Within r2SCAN, LaNi4Sb12 (Im-3) (remark: metallic, and in good metals electrons carry most of the heat) is found to have a bulk over shear modulus of 2.90, a longitudinal sound speed of 3.89 km/s, a transverse sound speed of 1.89 km/s, a mean sound speed of 2.12 km/s, a Debye temperature of 221 K and a minimum lattice thermal conductivity of 0.52 W/(m K).
Within r2SCAN, As2Sn2Ti5 (Cmce) is found to have a reflectance (450 nm) of 44 %, a reflectance (550 nm) of 46 %, a reflectance (633 nm) of 47 % and a reflectance (650 nm) of 48 %.
Within r2SCAN, CuN2NiSr2 (Pmmm) is found to have a quadrupole coupling size (Cu) of 47.4 MHz, a highest NQR line (Cu) of 23.7 MHz, a field gradient Vzz (Ni) of -1.69 ×10²¹ V/m², a field gradient's asymmetry (Ni) of 0.14, a quadrupole coupling size (Ni) of 6.62 MHz and a highest NQR line (Ni) of 3.32 MHz.
Within r2SCAN, InNb(PO4)2 (C2/m) is found to have an electron effective mass of 1.60 electron masses.
o-Mo9Se11 was studied in r2SCAN, where its states at the Fermi level equals 0.55 per eV per atom.
PuRbSSe (R3m) was studied in r2SCAN+rVV10, where its magnetic moment equals 1.25 μB per atom.
AlCoMnTa (F-43m) was studied in r2SCAN, where its gap slope with pressure equals 5.4 meV/GPa, its calculated gap slope with log volume equals -1.23 eV, its calculated least direct gap slope with log volume equals -0.49 eV and its hydrostatic bulk modulus equals 228 GPa.
NbRu3Y2 (Cmmm) was studied in r2SCAN, where its resistivity times mean free path along worst axis equals 18.5 ×10⁻¹⁶ Ω m².
Within r2SCAN+rVV10 shifted to the HSE06 gap, chlorothiazide form I (C7H6O4N3S2Cl) is found to have an onset of direct absorption at 1 per μm of 4.52 eV, a calculated onset above band gap of 0.06 eV, an onset of direct absorption at 10 per μm of 4.56 eV, a direct absorption at 589 nm of 0.00 per μm and an efficiency of an ideal solar cell 0.5 μm thick by direct absorption of 0.0 %.
Within r2SCAN, C2Ga2Ti3V (P3m1) is found to have a mean interband ε2 from 800 to 2500 nm of 29.
Within r2SCAN, Ga3Pt4SbSr2 (P-4m2) is found to have a states at the Fermi level per eV per atom of its element (Sr 4d) of 0.27, a states at the Fermi level per eV per atom of its element (Pt 5d) of 0.26, a states at the Fermi level per eV per atom of its element (Ga 4s) of 0.083, a states at the Fermi level per eV per atom of its element (Ga 4p) of 0.33, a states at the Fermi level per eV per atom of its element (Sb 5s) of 0.034 and a states at the Fermi level per eV per atom of its element (Sb 5p) of 0.34.
calcium selenogallate (I422) was studied in HSE06, where its calculated band gap equals 2.63 eV.
O6Ra3Tc (C2/m) was studied in HSE06, where its calculated band gap equals 1.32 eV.
Within r2SCAN, V6PdGa (Pm-3) is found to have a states at the Fermi level per eV per atom of its element (V 3d) of 1.15, a states at the Fermi level per eV per atom of its element (Pd 4d) of 0.33, a states at the Fermi level per eV per atom of its element (Ga 4s) of 0.025 and a states at the Fermi level per eV per atom of its element (Ga 4p) of 0.24.
Within r2SCAN+U, Ca2MoO6Ti (P21/c) is found to have a nearest neighbours (Ti–O) of 1.93 Å, a nearest neighbours (Mo–O) of 2.00 Å and a nearest neighbours (Ca–O) of 2.35 Å.
HSe2V (R3m) was studied in r2SCAN+rVV10, where its hole mass (in the ab plane) equals 1.8 m_e and its hole mass (along c) equals 1.0 m_e.
LaO8Rb3V2 (P21/m) was studied in r2SCAN, where its electron mass (along b) equals 9.6 m_e and its electron mass (normal to the ab plane) equals 9.9 m_e.
Within r2SCAN, Al4MnNi3 (P4/mmm) is found to have a states at the Fermi level per eV per atom of its element (Mn 3d) of 0.75, a states at the Fermi level per eV per atom of its element (Ni 3d) of 0.45 and a states at the Fermi level per eV per atom of its element (Al 3p) of 0.23.
Within r2SCAN, GaRu4Y5 (P4/mmm) is found to have an interband ε2 (3 eV) of 13 and an interband ε2 (5 eV) of 8.9.
Ga2MgS2Se2 (R-3m) was studied in HSE06, where its calculated least direct gap equals 2.38 eV and its calculated band gap with spin-orbit coupling equals 2.34 eV.
Within r2SCAN+U+rVV10, BiCl6Mn (C2) is found to have a quadrupole coupling size (Mn) of 37.6 MHz and a highest NQR line (Mn) of 11.3 MHz.
Within r2SCAN, CaK2O7V2 (P-1) is found to have a hole mass (at 4° from a) of 3.5 m_e and a hole mass (at 21° from b) of 25 m_e.
CoIrTi2Y (I4mm) was studied in r2SCAN, where its states at Fermi level with spin-orbit coupling equals 0.70 per eV per atom and its cohesive energy with spin-orbit coupling equals 5.44 eV/atom.
Within r2SCAN, CaCsF7Zr (Cmcm) is found to have an electron mass (along c) of 4.6 m_e, an electron mass (along b) of 9.9 m_e and an electron mass (along a) of 21 m_e.
Ba2Cl7Sc (P21/c) was studied in r2SCAN+rVV10, where its electron effective mass equals 5.50 electron masses.
K2P2Th (P-3m1) was studied in r2SCAN+rVV10, where its distance to the next valence band equals 0.00 eV.
Within r2SCAN+U, Fe2MgO6Sn (R3) is found to have an electron mass (in the ab plane) of 4.8 m_e and an electron mass (along c) of 22 m_e.
Within r2SCAN, beta-stannous pyrophosphate (P-1) is found to have a volume of 15.2 Å³ per atom. Measurements on Sn2P2O7 (P-1) find a volume of 15.19 Å³/atom (293 K, diffraction).
Within r2SCAN+U, K2MnO4 (Pnma) is found to have an elastic constant (C11) of 65.3 GPa, an elastic constant (C12) of 21.5 GPa, an elastic constant (C13) of 19.2 GPa, an elastic constant (C22) of 48.3 GPa, an elastic constant (C23) of 17.4 GPa and an elastic constant (C33) of 52.2 GPa.
Within r2SCAN, Sb5Si3Zr4 (P-4m2) is found to have a unscreened plasma energy of free electrons of 3.81 eV, a least unscreened plasma energy over polarisations of 1.81 eV, a lowest plasmon of 17.29 eV, a sunlight absorbed by an opaque piece of 49 %, a daylight through a 10 nm film of 17 % and a width of hyperbolic range of 0.00 eV.
C12H15NOS (P-1) was studied in r2SCAN+rVV10, where its energy above hull equals 148 meV/atom, its cohesive energy equals 4.74 eV/atom and its density equals 1.39 g/cm³.
Within r2SCAN, Al3Nb2Ru (P63/mmc) is found to have a volume of 15.4 Å³ per atom.